Task: estimate the DFT (PBEsol) result for Pt3Ni3GeSi2 [I-4m2, #119] (+0.75% isotropic strain within the (001) plane).
Answer: atomic volume 14 A^3/atom

Task: estimate the rev-vdW-DF2 result for TiRu3Al6 [Amm2, #38] (at 20 GPa).
Answer: calculated band gap 0.0 eV

Q: What does PBE+D3(BJ) give for WAsI [P-6m2]?
A: The atomic volume is 21 A^3/atom.

Q: What does DFT (PBE) give for delafossite copper tantalum nitride [R-3m, #166] (-0.8% isotropic strain within the (10-10) plane)?
A: The calculated band gap is 0.5 eV.
When unstrained CuTaN2 (delafossite, R-3m) is measured, the band gap is 1.5 eV (powder, diffuse reflectance).

Q: What does DFT (PBE) give for Fe2InSb [P-6m2, #187]?
A: The density of states within about 0.4 eV of the Fermi energy is 0.799 states/eV per atom, the degree of spin polarisation around E_F is -26.74 % and the largest atomic spin magnetic moment is 2.079 Bohr magnetons.

Q: What does PET-MAD-S 1.6 (machine-learned potential) give for SnSi7 [P-43m, #215]?
A: The modulus of rigidity (Hill average) is 46.93 GPa, the Young's modulus E in the Hill approximation is 117.5 GPa, the elastic modulus C11 is 124.8 GPa, the elastic modulus C12 is 55.72 GPa, the elastic modulus C44 is 57.63 GPa and the Poisson's ratio (Hill) is 0.251.

Q: What does DFT (PBEsol) give for Sc3BAl2N6 [Amm2, #38]?
A: The directional harmonic mean hole mass ⟨1/m_h*⟩⁻¹ is 0.391 mₑ.

Q: What does HSE06@PBE give for Ga2AlN3 [Immm, #71] (uniaxial [001] strain of -0.5%)?
A: The calculated band gap is 2.6 eV.
Experimentally, Ga2AlN3 (alloy, P63mc) has a band gap of 4.09 eV (film, photoluminescence peak).

Task: estimate the DFT (r2SCAN) result for Ba3RhVO7 [I4mm].
Answer: total magnetic moment per atom 0.0 μB per atom

Q: What does HSE06@PBE give for a two-dimensional (2D) nanosheet of Zr2Sn2TeS3Se4 (remark: doubtful)?
A: The EA is 5.7 eV.

Q: What does GW (G0W0@PBE) give for Al4TeSe2S [P3m1, #156]?
A: The calculated smallest valence-to-conduction band gap at the same k-point is 2.378 eV.

Q: What does AM05 give for CuAl [Pm-3m, #221]?
A: The atomic volume is 13 A^3/atom.
As measured, CuAl (C2/m) has a volume of 14.03 Å³/atom (diffraction).

Task: estimate the PET-OMAD-S (machine-learned potential) result for TlGaBi2 [P4/mmm, #123].
Answer: modulus of rigidity (Hill average) 9.56 GPa, Young's modulus E in the Hill approximation 26.78 GPa, elastic modulus C11 57.34 GPa, elastic modulus C12 48.00 GPa, elastic modulus C13 39.97 GPa and elastic modulus C33 45.97 GPa

Q: What does EAM (force field) give for Co3Au [Pm-3m, #221] (uniaxial [111] strain of +4.5%)?
A: The energy difference ΔE with respect to the unstrained lattice is 16.07 meV per atom and the tension-positive uniaxial stress is 9.109 GPa.

Task: estimate the PBE+SOC result for SbAlP2 [R3m, #160] (remark: doubtful).
Answer: density of states within about 0.2 eV of the Fermi energy 0.088 states/eV per atom

Q: What does DFT (PBEsol) give for wurtzite gallium(III) phosphide [P63mc, #186]?
A: The Debye temperature Θ_D from the average sound velocity is 421.4 K.
When GaP (F-43m) is measured, the Debye temperature is 446 K (300 K).

Q: What does PBE+D3(BJ)+U give for 2H-copper(I) aluminate (remark: without LO-TO splitting)?
A: The highest optical phonon frequency at Γ is 835 cm^-1.
Experiment gives CuAlO2 (rhombohedral delafossite, R-3m) a highest zone-centre phonon of 767.2 cm⁻¹ (Raman spectroscopy).

Task: estimate the PET-OMat-S (machine-learned potential) result for NbTi2VO8 [Cmm2, #35] (remark: without LO-TO splitting).
Answer: highest optical phonon frequency at Γ 783 cm^-1

Task: estimate the DFT (PBE) result for B2 RuGa.
Answer: ρ 10.21 g cm⁻³, average nearest-neighbour interatomic distance 2.623 Å, length of lattice vector a 3.029 Å and average of the 8 shortest interatomic distances from the Ru site 2.623 Å
Experimentally, RuGa (Pm-3m) has a = 3.01 Å (CsCl type).

Q: What does DFT-LDA give for LiVNBr [P-6m2, #187] (at 4 GPa)?
A: The total magnetic moment per atom is 0.1 μB per atom.

Task: estimate the DFT (r2SCAN) result for TiNiZn2 [Fm-3m, #225].
Answer: ΔE_f -0.2 eV/atom

Task: estimate the PBE+D3 result for monoclinic indium(II) selenide (remark: without LO-TO splitting).
Answer: highest optical phonon frequency at Γ 213 cm^-1
In experiments on InSe (gamma (layered), R3m), the highest zone-centre phonon is 227 cm⁻¹ (Raman).

Task: estimate the AM05 result for In2GaAs3 [Imm2, #44] ([001]–[100] shear strain: +2.25%).
Answer: energy difference ΔE with respect to the unstrained lattice 1.649 meV per atom and shearing stress 0.896 GPa

Task: estimate the vdW-DF-cx result for rock-salt GeSe [Fm-3m].
Answer: ΔE_f -0.3 eV/atom
When GeSe (Pnma) is measured, the formation enthalpy is -50.3 kJ/mol, or -0.26066 eV/atom (298.15 K).